DFT results

Calculations on AlGaB2N4 (space group Amm2) with DFT-LDA (remark: doubtful: it includes the strain energy of another functional's geometry) yield a formation energy of -1.08 eV/atom. With MS2, we obtain for VTaGe2 (space group Pmm2) (remark: doubtful: it includes the strain energy of another functional's geometry) a formation energy of -0.23 eV/atom. Measurements on TlI (Cmcm) find a formation enthalpy of -31.1 kcal/mol (298 K). With r2SCAN meta-GGA, we obtain for NaCl-type thallous iodide (remark: doubtful: it includes the strain energy of another functional's geometry) a formation energy of -0.87 eV/atom. With DFT (PBE), we obtain for HfTiSi8C10 (space group Cm, No. 8) a formation energy of -0.17 eV/atom. Calculations on LiGaVS4 (space group Imma, No. 74) with DFT (PBEsol) yield a formation energy of -0.85 eV/atom. Calculations on MgPbO2 (space group P4/nmm, No. 129) with r2SCAN meta-GGA (remark: doubtful: it includes the strain energy of another functional's geometry) yield a formation energy of -1.92 eV/atom. Experimentally, HfO2 (P21/c) has a formation enthalpy of -1144.7 kJ/mol (monoclinic, 298 K). Calculations on monoclinic HfO2 (space group P21/c) with DFT (PBE) yield a formation energy of -3.57 eV/atom. With SevenNet-l3i5 (machine-learned potential), we obtain for Hf4Ni3P8 (space group P-4m2, No. 115) a formation energy of -0.92 eV/atom. With DFT (PBE), we obtain for Sn2HfTiO6 (space group Pmm2, No. 25) a formation energy of -2.40 eV/atom. Calculations on TaCrN2 (space group P-6) with DFT (PBEsol) yield a formation energy of -0.79 eV/atom. With DFT (PBEsol), we obtain for In3Cu5O4 (space group C2, No. 5) (remark: doubtful: it includes the strain energy of another functional's geometry) a formation energy of -0.42 eV/atom. Calculations on Ta2CN (space group Cm, No. 8) with MACE-MPA-0 (machine-learned potential) yield a formation energy of -0.66 eV/atom. In experiments on Sb2O4 (phase not stated), the formation enthalpy is -213 kcal/mol (298 K). With SevenNet-l3i5 (machine-learned potential), we obtain for SbO2 (antimony(III,V) oxide) (space group Fm-3m, No. 225) a formation energy of -0.99 eV/atom. Calculations on InAlAsSb (space group P3m1) with DFT-LDA yield a formation energy of -0.17 eV/atom. With PBE+D3(BJ), we obtain for HfSSe (space group P3m1, No. 156) a formation energy of -1.52 eV/atom. Calculations on Cu2MgSiO4 (space group P-3m1) with DFT (PBEsol) (remark: doubtful: it includes the strain energy of another functional's geometry) yield a formation energy of -1.37 eV/atom. Calculations on Nb3Si4C5Ge2 (space group Cm, No. 8) with DFT (PBEsol) yield a formation energy of 0.02 eV/atom. Calculations on PbAl2SnO6 (space group R3) with MACE-MPA-0 (machine-learned potential) yield a formation energy of -2.21 eV/atom. Calculations on WNbIrPt (space group Pmm2, No. 25) with MACE-MPA-0 (machine-learned potential) yield a formation energy of -0.43 eV/atom. With PBE+U, we obtain for BaAgCoF6 (space group Cc, No. 9) a formation energy of -2.68 eV/atom. Calculations on Ba3HfTi2O9 (space group Amm2, No. 38) with DFT (PBEsol) yield a formation energy of -3.34 eV/atom. As measured, BN (P63mc) has a formation enthalpy of -263.2 kJ/mol (powder, 298.15 K, fluorine bomb calorimetry). Calculations on wurtzite boron nitride with DFT (PBEsol) yield a formation energy of -1.34 eV/atom. Calculations on Mo4S3Se2Te3 (space group P3m1, No. 156) with PBE+D3(BJ) yield a formation energy of -0.62 eV/atom. Calculations on MnBO3 (space group R-3, No. 148) with BLYP (remark: doubtful: it includes the strain energy of another functional's geometry) yield a formation energy of -2.13 eV/atom. With r2SCAN meta-GGA, we obtain for vacancy-ordered double perovskite Rb2ZrCl6 (space group Fm-3m) a formation energy of -2.27 eV/atom. With rev-vdW-DF2, we obtain for Zr4S2SeTe5 (space group Pm) a formation energy of -1.02 eV/atom. With PW91, we obtain for ordered Hf0.5Zr0.5O2 (space group Cm, No. 8) (remark: doubtful: it includes the strain energy of another functional's geometry) a formation energy of -3.47 eV/atom. With MACE-MPA-0 (machine-learned potential), we obtain for InGa2AlP4 (space group P-4m2, No. 115) a formation energy of -0.42 eV/atom. Calculations on Cd3Zn3C2S2 (space group Cmm2, No. 35) with DFT-LDA (remark: doubtful: it includes the strain energy of another functional's geometry) yield a formation energy of 0.39 eV/atom. With AM05, we obtain for Cd4HgTe5 (space group R3m) (remark: doubtful: it includes the strain energy of another functional's geometry) a formation energy of -0.35 eV/atom. With DFT (PBEsol), we obtain for CaHgAsI (space group Pmm2, No. 25) a formation energy of -0.69 eV/atom. Calculations on CeCuSn (space group P6_3mc, No. 186) with SevenNet-l3i5 (machine-learned potential) yield a formation energy of -0.47 eV/atom.